Simulation summary

Crystal; Symmetry; Case; Method; Remark; Result; observed
Bi4GeTe7; P-3m1, no. 164; -; HSE06 hybrid DFT; -; calculated minimum direct band gap 1.01 eV; band gap 0.22 eV (0 K)
Hg4MgSe5; I-4m2, no. 119; -; r2SCAN+rVV10; -; mean atomic volume 28.4 Å³/atom; -
Hf7CeO16; P1, no. 1; -; r2SCAN meta-GGA; -; compression modulus 212 GPa; -
YCu4Hg; F-43m; -; r2SCAN meta-GGA; -; compression modulus 119 GPa; -
MoBi6O12; P2_1, no. 4; -; r2SCANh; -; mean atomic volume 16.4 Å³/atom; -
Zr8O3N; C2/m, no. 12; (100)-oriented surface; r2SCAN meta-GGA; -; WF 3.22 eV; -
TaO2F; C2/c; -; r2SCAN+U; -; mean atomic volume 14.6 Å³/atom; -
Rh3Ti4; R-3, no. 148; -; r2SCAN meta-GGA; -; mean atomic volume 14.8 Å³/atom; -
Zr2Nb2C3; C2/m; -; linear response in r2SCAN; -; electron-phonon coupling parameter λ_el-ph 0.30; -
ScSmSe3; Cmcm, no. 63; -; HSE06 hybrid DFT; 4f levels left out; calculated E_gap 0.86 eV; -
GaYO3; R-3, no. 148; (0001)-oriented surface; r2SCAN meta-GGA; -; surface energy γ 1.13 J/m²; -
Ca2Zn3Al6; P-62m; -; linear response in r2SCAN; -; electron-phonon coupling parameter λ_el-ph 0.31; -
Al2Co15Pr2; R-3m, no. 166; -; r2SCAN+DMFT at 600 K with a fixed double counting; -; "relative change in ρ at one-tenth of the assumed scattering rate 24 %; electronic thermal conductivity κ_e in the paramagnetic state at 600 K from DMFT 16.0 W m⁻¹ K⁻¹"; -
In3AlO6; R-3; -; PBEsol, with HSE06's band energies; -; "electron mobility weighted by the density-of-states effective mass to the power 3/2 51 cm² V⁻¹ s⁻¹; weighted hole mobility μ(m*_DOS/m_e)^(3/2) 120 cm² V⁻¹ s⁻¹; in-plane hole mobility (ab plane of a tetragonal, trigonal or hexagonal crystal) 3 cm² V⁻¹ s⁻¹; electron mobility along the c axis of a tetragonal, trigonal or hexagonal crystal 370 cm² V⁻¹ s⁻¹; ambipolar mobility μ_a 5.8 cm² V⁻¹ s⁻¹"; -
In2Sc2Se; R-3m, no. 166; -; r2SCAN, for the best-conducting or the mean polarisation; above a zero of ε1 at 5.74 eV that is too damped to count; lowest plasmon energy (best-conducting or mean polarization) 11.48 eV; -
CdBeGe2As4; I-4, no. 82; -; Boltzmann equation in r2SCAN; -; "κ_L anisotropy (max/min) at 300 K from the r²SCAN phonon BTE 1.25; smallest principal value of the lattice thermal conductivity tensor at 300 K from the Boltzmann transport equation with r²SCAN 12.10 W m⁻¹ K⁻¹; average frequency-normalised phonon broadening at 300 K at the r2SCAN level 0.6 %; Tr(κ_L)/3 at 300 K from DFT (r2SCAN) and the Boltzmann transport equation 14.16 W m⁻¹ K⁻¹"; -
Sn2Ni2Ac; Fddd, no. 70; -; r2SCAN meta-GGA; -; formation enthalpy -0.51 eV per atom; -
Zn3Ni2Ge; Fd-3m, no. 227; -; r2SCAN meta-GGA; -; "rms Fermi velocity 6.08 10⁵ m/s; plasma frequency along the a axis 4.77 eV; ω_p,b 4.77 eV; Drude plasma frequency for E ∥ c 4.77 eV"; -
silver aluminum sulfide (AgAlS2); P3m1, no. 156; -; r2SCAN+rVV10; -; mean atomic volume 18.1 Å³/atom; volume 18.14 Å³/atom (diffraction)
Be2MgSe3; Cc, no. 9; -; r2SCAN+rVV10; -; calculated E_gap 3.09 eV; -
ScYB4; P6/mmm, no. 191; (10-12)-oriented surface; r2SCAN meta-GGA; -; WF 3.42 eV; -
GeV3O9; P4/ncc, no. 130; -; r2SCANh; -; net spin moment 0.00 μB/atom; -
BeHgTe2; I-42d, no. 122; temperature: 300, mass of: Hg, mass: 112.4; Boltzmann equation in r2SCAN, with Hg's mass set to 112.4; -; "average lattice thermal conductivity at 300 K (BTE, r2SCAN) with the atomic mass of one element changed 2.48 W m⁻¹ K⁻¹; r2SCAN Boltzmann-transport lattice thermal conductivity κ_l along the best-conducting direction at 300 K after mass substitution on one element 2.62 W m⁻¹ K⁻¹; lattice thermal conductivity along the least conductive direction at 300 K (BTE, r2SCAN, one element's atomic mass modified) 2.20 W m⁻¹ K⁻¹; κ_L,max/κ_L,min at 300 K (r²SCAN, BTE, mass of one element modified) 1.19; r2SCAN BTE isotope-pure κ_ph at T = 300 K, averaged over directions, with one element assigned a different mass 2.50 W m⁻¹ K⁻¹; average frequency-normalised phonon broadening at 300 K from Boltzmann transport in r2SCAN with a modified mass for one element 2.04 %"; -
Mg2RaSb2O8; R-3, no. 148; -; DD-r2SCANH with spin-orbit coupling; -; offset of the lowest direct gap above the band gap computed with DD-r²SCANH 0.00 eV; -